Calculated properties

Crystal  Symmetry  Case  Method  Remark  Result  lab value
chromite (FeCr<sub>2</sub>O<sub>4</sub>)  -  -  DFT-r2SCAN  -  elastic constant C<sub>33</sub> 257 GPa; elastic constant C<sub>44</sub> 81.0 GPa; elastic constant C<sub>66</sub> 81.0 GPa  C44 = 116.7 GPa (chromite, single crystal, 298 K)
KIn(TeO<sub>3</sub>)<sub>2</sub>  Pnma, no. 62  -  DFT-PBEsol  -  atomic volume 16 A^3/atom  volume = 16.01 Å³/atom (298 K, diffraction)
DyFeO<sub>3</sub>  Pnma, no. 62  -  PBE0  -  length of lattice vector a 5.583 angstrom; b-axis length 7.603 angstrom; unit-cell edge length c 5.269 angstrom  a = 5.596, b = 7.629, c = 5.301 Å (293 K, diffraction, on the paper's own axes)
orthorhombic Bi<sub>2</sub>WO<sub>6</sub>  Pca2<sub>1</sub>, no. 29  -  r2SCAN+D3  -  atomic volume 14 A^3/atom  volume = 13.55 Å³/atom (diffraction)
MgBr<sub>2</sub>  P-3m1, no. 164  -  PBE0  -  theoretical E<sub>g</sub> (direct) 6.48 eV  band gap = 8.2 eV
RbH2PO4  I-42d  -  B3LYP  -  atomic volume 14 A^3/atom  RbH2PO4 (Fdd2): volume = 13.04 Å³/atom (diffraction)
Ni<sub>3</sub>(BO<sub>3</sub>)<sub>2</sub> kotoite  -  -  PBE0  of the electrons alone, at long wavelengths  n 1.90; refractive index anisotropy (Δn) 0.0531  -
KAg2SbS4  I-42m  -  HSEsol  -  atomic volume 25 A^3/atom  volume = 25.01 Å³/atom (diffraction)
Na<sub>2</sub>ZnSn<sub>2</sub>S<sub>6</sub>  Fdd2, no. 43  -  r2SCAN0  -  theoretical E<sub>g</sub> (direct) 3.86 eV  band gap = 2.71 eV (orthorhombic)
CsTi3Bi5  P6/mmm  -  r2SCAN0  -  atomic volume 31 A^3/atom  -
Li<sub>2</sub>MoO<sub>4</sub>  R-3, no. 148  -  DFT-r2SCAN  -  E<sub>f</sub> -2.3 eV/atom  formation enthalpy = -1520 kJ/mol (298.15 K, National Bureau of Standards evaluation of thermochemical measurements)
NaV2O4  C2/c  -  vdW-DF3-opt2  in its own antiferromagnetic order  net spin moment 0.0 μ_B/atom  -
Ba2GaSe4  P21/c  -  DFT-PBE  -  E<sub>f</sub> -1.5 eV/atom  -
TiAu<sub>2</sub>  I4/mmm, no. 139  -  DFT-PBE  -  atomic volume 17 A^3/atom  volume = 16.74 Å³/atom (diffraction)
Mn2Al3Si3O11(OH)3  P21/m  -  AM05  -  atomic volume 9 A^3/atom  volume = 9.33 Å³/atom (diffraction)
Bi<sub>3</sub>O<sub>4</sub>Cl  C2/c, no. 15  structure from r2SCAN relaxation  G0W0 from r2SCAN  -  theoretical E<sub>g</sub> (direct) 4.11 eV  -
Ba2CuTeO6  No. 12  -  revPBE  it relaxed far from the starting structure; the highest polar mode's  long-wavelength transverse optical (TO) phonon frequency 617 cm⁻¹  -
foordite (SnNb<sub>2</sub>O<sub>6</sub>)  -  -  DFT (LDA)  -  atomic volume 12 A^3/atom  volume = 12.87 Å³/atom (diffraction)
AlB2-type YB<sub>2</sub>  -  -  revPBE+D3  -  atomic volume 12 A^3/atom  volume = 12.12 Å³/atom (diffraction)
fluorite-type CoSi<sub>2</sub>  Fm-3m, no. 225  -  optB88-vdW  -  E<sub>f</sub> -0.4 eV/atom  formation enthalpy = -24.6 kcal/mol (298 K)
Cs2ZnSn3Se8  P212121  -  vdW-DF3-opt2  -  E<sub>f</sub> -0.7 eV/atom  -
lacunar spinel AlV<sub>4</sub>S<sub>8</sub>  F-43m, no. 216  -  vdW-DF3-opt2  -  spin moment of vanadium 0.17 Bohr magnetons  -
monoclinic Sr<sub>2</sub>CaWO<sub>6</sub>  -  -  DFT-r2SCAN  -  binding energy per atom relative to free atoms 6.13 eV/atom  -
ThSi2-type BaGe<sub>2</sub>  I4<sub>1</sub>/amd, no. 141  -  PBE0  -  atomic volume 28 A^3/atom  volume = 27.76 Å³/atom (diffraction)
CsIO<sub>3</sub>  R3m, no. 160  -  r2SCAN+D4  -  length of lattice vector a 6.596 angstrom; unit-cell edge length c 8.048 angstrom  a = 6.605, c = 8.087 Å (296 K, diffraction)
reedmergnerite (NaSi<sub>3</sub>BO<sub>8</sub>)  -  -  r2SCAN, Reuss's bound at 300 K  -  B<sub>0</sub> 67 GPa  bulk modulus = 69.8 GPa (triclinic feldspar, B ordered in T1o, single crystal, 300 K, high-pressure single-crystal X-ray diffraction)
melilite-type Sr<sub>2</sub>CdGe<sub>2</sub>OS<sub>6</sub>  -  structure from r2SCAN relaxation  G0W0 and the Bethe-Salpeter equation, for the lowest exciton, which may be dark or indirect  -  theoretical optical gap 4.03 eV  band gap = 3.13 eV (powder, 295 K, diffuse reflectance)
LaB<sub>6</sub>  Pm-3m, no. 221  -  revPBE+D3  -  E<sub>f</sub> -0.6 eV/atom  formation enthalpy = -400.4 kJ/mol, or -0.5928 eV/atom (298 K, solution calorimetry in Pt)
δ-Y<sub>2</sub>S<sub>3</sub>  P2<sub>1</sub>/m, no. 11  -  vdW-DF-cx  -  atomic volume 23 A^3/atom  volume = 23.57 Å³/atom (293 K, diffraction)
BaZnF<sub>4</sub>  Cmc2<sub>1</sub>, no. 36  -  DFT-r2SCAN  -  B<sub>0</sub> 62 GPa  -
Ba<sub>2</sub>YbTaO<sub>6</sub>  Fm-3m, no. 225  -  DFT-HSE06  -  atomic volume 15 A^3/atom  volume = 14.77 Å³/atom (diffraction)
MgO  Fm-3m  -  PBEsol, Reuss's bound at 300 K, on the crystal relaxed again in that  -  B<sub>0</sub> 149 GPa  bulk modulus = 160.3 GPa (periclase)